Computed values

ordered ZnS0.625Se0.25Te0.125 (P3m1, No. 156) was studied in HSE, where its volume equals 21.8 Å³ per atom.
Al1 Cu1 Hg1 Se3 (Cm, No. 8) was studied in HSE, where its volume equals 24.2 Å³ per atom.
Within GGA-PBEsol, Co1 Cu1 S2 Y4 (Amm2, No. 38) (+1.5% biaxial strain in the (001) plane) is found to have a volume of 20.7 Å³ per atom.
Within r²SCAN, Pd2 Pt6 Zr1 (Imm2, No. 44) is found to have a volume of 15.6 Å³ per atom.
Ga1 La2 Ru2 Si1 (P4mm, No. 99) was studied in GGA-PBEsol, where its volume equals 21.4 Å³ per atom.
Within MACE-MPA-0 (machine-learned potential), orthorhombic dimolybdenum carbide (+1.5% biaxial strain in the (100) plane) is found to have a volume of 12.6 Å³ per atom.
Cd1 Ge1 Mg1 (F-43m, No. 216) (+0.75% uniaxial strain along [111]) was studied in r2SCAN+D3(BJ)-ATM+SOC, where its volume equals 21.7 Å³ per atom.
Ni3 P2 (P-4m2, No. 115) was studied in r²SCAN, where its volume equals 12.0 Å³ per atom.
Within HSE, Ga2Sb4N3P3 (P3m1) is found to have a volume of 20.4 Å³ per atom.
Within GGA-PBEsol, Cs3 O4 Os1 (I4/mmm, No. 139) is found to have a volume of 22.4 Å³ per atom.
Within GGA-PBEsol, Ba2 Ga1 Mg4 Sn3 (P-4m2, No. 115) is found to have a volume of 27.6 Å³ per atom.
Within SevenNet-0 (machine-learned potential), In2 S8 Zn5 (I-4m2, No. 119) is found to have a volume of 22.4 Å³ per atom.
Ir7 Ni3 (C2/m, No. 12) (+0.75% biaxial strain in the (001) plane) was studied in GGA-PBEsol, where its volume equals 13.2 Å³ per atom.
Nb2CN (P-3m1) (+1.5% biaxial strain in the (10-10) plane) was studied in PET-OMat-S (machine-learned potential), where its volume equals 11.4 Å³ per atom.
Cd1 Pb5 Se6 (P-3m1, No. 164) (at 2 GPa) was studied in GGA-PBEsol, where its volume equals 26.4 Å³ per atom.
Within GGA-PBEsol, Co2 Cu3 Ni3 (Pm, No. 6) is found to have a volume of 10.7 Å³ per atom.
ordered Zr0.5Ti1.5N (Imma, No. 74) was studied in SevenNet-l3i5 (machine-learned potential), where its volume equals 13.4 Å³ per atom.
Ba2 Cu1 O6 Os1 (I4/m, No. 87) (-1.5% biaxial strain in the (001) plane) was studied in SevenNet-l3i5 (machine-learned potential), where its volume equals 14.1 Å³ per atom.
Co1 Ni2 Pd1 (P4/mmm, No. 123) (+1% biaxial strain in the (001) plane) was studied in GGA-PBEsol, where its volume equals 11.6 Å³ per atom.
Within SevenNet-0 (machine-learned potential), Ag1 Cu1 Ge1 Te4 Zn1 (I-4, No. 82) (-2% biaxial strain in the (001) plane) is found to have a volume of 29.4 Å³ per atom.
Within HSE06+D3, C10H10Br6IN2P (C2/m, No. 12) (at 1 GPa) is found to have a volume of 15.2 Å³ per atom.
Within GGA-PBEsol, KCO2H (Cmcm, No. 63) (+2% biaxial strain in the (100) plane) is found to have a volume of 14.0 Å³ per atom.
Within rev-vdW-DF2, selenium (C2221, No. 20) (-0.5% uniaxial strain along [100]) is found to have a volume of 28.1 Å³ per atom. When unstrained Se (P21/c) is measured, the volume is 28.47 Å³/atom (173 K, diffraction).
Hf2 Se4 Te2 Zr1 (Cm, No. 8) (at 2 GPa) was studied in r2SCAN+D3(BJ), where its volume equals 25.7 Å³ per atom.
Cu3 Pd3 V2 (Fmmm, No. 69) was studied in GGA-PBEsol, where its volume equals 13.3 Å³ per atom.
Within PET-OMat-S (machine-learned potential), Mn6 Pb1 Te7 (R3m, No. 160) is found to have a volume of 34.2 Å³ per atom.
Ba1 Ca1 Pb1 (Pnma, No. 62) (-0.5% biaxial strain in the (100) plane) was studied in r²SCAN, where its volume equals 38.7 Å³ per atom.
La4 O12 Ti3 (R-3, No. 148) was studied in GGA-PBEsol, where its volume equals 12.1 Å³ per atom. In experiments on La4 O12 Ti3 (R-3), the volume is 12.33 Å³/atom (diffraction).
Within r2SCAN+D3(BJ), C12H12N2Te2 (P-1, No. 2) (+1.2% uniaxial strain along [001]) is found to have a volume of 11.3 Å³ per atom. Experiment gives unstrained C12H12N2Te2 (P-1) a volume of 11.63 Å³/atom (93 K, diffraction).
Within MACE-MPA-0 (machine-learned potential), O3 Rb1 Ru1 (R-3m, No. 166) is found to have a volume of 16.1 Å³ per atom.
bismuth oxyselenide (I4/mmm, No. 139) was studied in r²SCAN, where its volume equals 18.6 Å³ per atom. In experiments on it, the volume is 18.49 Å³/atom (diffraction).
NiPd (Pmma) (at 9 GPa) was studied in GGA-PBEsol, where its volume equals 12.1 Å³ per atom.